| Formula | Space group | Case | Functional | Remark | Mean atomic volume [Å³/atom] | observed |
|---|---|---|---|---|---|---|
| tetragonal MoMnAs | P4/nmm | -1.5% strain applied along the [100] axis | PET-OMat-S (machine-learned potential) | - | 15.6 | - |
| trigonal Fe₅Ga | P3̄m1 | - | BEEF-vdW | - | 12.1 | - |
| tetragonal Ca₂TlGaN₂ | P4mm | - | SG4 | - | 17.1 | - |
| tetragonal ordered In₀.₄Ga₀.₂Al₀.₄N | I4̄m2 | - | optB88-vdW | - | 13.0 | - |
| Rh2CoBi | I4/mmm | - | DFT-HSE06 | doubtful: it relaxed to a cell whose proportions differ from the given one's by over 8% | 15.6 | - |
| tetragonal PdCu₈ | I4/mmm | +1.2% strain applied along the [001] axis | MEAM (force field) | - | 11.9 | - |
| orthorhombic Hf₄CoNi₃Si₄ | Pmm2 | - | DFT-HSE06 | - | 16.2 | - |
| NbO2 | Pbca | - | DFT-r2SCAN | - | 11.7 | NbO2 (I41/a): volume = 11.69 Å³/atom (diffraction) |
| monoclinic TaNiPt | C2/m | P = 1.5 GPa | DFT-PBEsol | - | 14.4 | - |
| TiNi5 | Cmmm | -1.5% biaxial strain in the (001) plane | SevenNet-l3i5 (machine-learned potential) | - | 11.3 | - |
| rhombohedral AgI₃ | R3̄m | - | vdW-DF2 | - | 44.7 | - |
| rhombohedral Mg₃Pt₂In₂ | R3̄m | - | PET-OMat-S (machine-learned potential) | - | 19.6 | - |
| orthorhombic ZrNb₂Ti₃Ge₂Si | Amm2 | ε_biax = -2.4% in the (010) plane | PET-OMat-S (machine-learned potential) | - | 16.4 | - |
| orthorhombic IrB | Cmcm | - | DFT-HSE06 | - | 11.2 | - |
| WCr2PtC | P4/mmm | +0.5% biaxial strain in the (001) plane | DFT-PBEsol | - | 12.2 | - |
| tetragonal Ti₃Pd₅ | P4/mmm | P = 20 GPa | DFT-PBEsol | - | 13.8 | - |
| orthorhombic Pd₅Zn₃ | Cmmm | ε_biax = -1.5% in the (010) plane | PET-MAD-S 1.6 (machine-learned potential) | - | 14.0 | - |
| trigonal TiPt₂SSe₅ | P3m1 | - | r2SCAN+D3(BJ) | - | 21.2 | - |
| WC-type ZrTe | - | - | DFT (LDA) | - | 23.0 | volume = 23.68 Å³/atom (diffraction) |
| triclinic C₆H₁₂O₆Re₂S₂ | P1̄ | P = 4 GPa | vdW-DF-cx | - | 9.4 | C6H12O6Re2S2 (P-1) at ambient pressure: volume = 11.32 Å³/atom (173 K, diffraction) |
| wurtzite AlAs | P6₃mc | -1% strain applied along the [0001] axis | PBEsol+D3 | - | 22.8 | unstrained AlAs (F-43m): volume = 22.67 Å³/atom (diffraction) |
| hexagonal Mg₇Tl | P6̄m2 | - | vdW-DF2 | - | 23.9 | - |
| Ba2CPNIBr | Pm | - | MACE-MPA-0 (machine-learned potential) | - | 33.1 | - |
| cubic ScPt₂Cd | Fm3̄m | - | DFT-r2SCAN | - | 17.4 | - |
| orthorhombic CrRu₂MgZn | Pmmn | ε_biax = +0.75% in the (100) plane | SevenNet-0 (machine-learned potential) | - | 14.1 | - |
| MgZnLa2Sn2 | Immm | - | r2SCAN+SOC | - | 27.6 | - |
| Pb5CdSe3Te3 | P3m1 | - | GFN1-xTB (tight binding) | - | 27.8 | - |
| tetragonal Fe₂PtAl₃ | P4/mmm | +2% strain applied along the [100] axis | SOGGA | - | 12.3 | - |
| cubic W₆IrRh | Pm3̄ | - | DFT-PBEsol | - | 15.3 | - |
| tetragonal Al₃Ni₄ | I4/mmm | - | DFT-PBEsol | - | 11.9 | - |
| tetragonal CuAl₂PTe₂ | I4̄m2 | - | PET-MAD-S 1.6+D3(BJ) (machine-learned potential) | - | 24.5 | - |
| rutile-type WO₂ | - | P = 1.5 GPa | PET-MAD-S 1.6 (machine-learned potential) | - | 10.9 | WO2 (P21/c) at ambient pressure: volume = 11.09 Å³/atom (diffraction) |